Compound, Symmetry, Case, experiment, Method, Result
tetragonal ordered CaZr₀.₅Ti₀.₅O₃, P4/mmm, at 6 gigapascals, -, DFT (PBE), volumetric change -3.396 %
hexagonal GaP, P6₃/mmc, at 1.5 gigapascals, GaP (F-43m) at ambient pressure: volume 20.24 Å³/atom (diffraction), r2SCAN+rVV10, average volume per atom 22.9 Å3/atom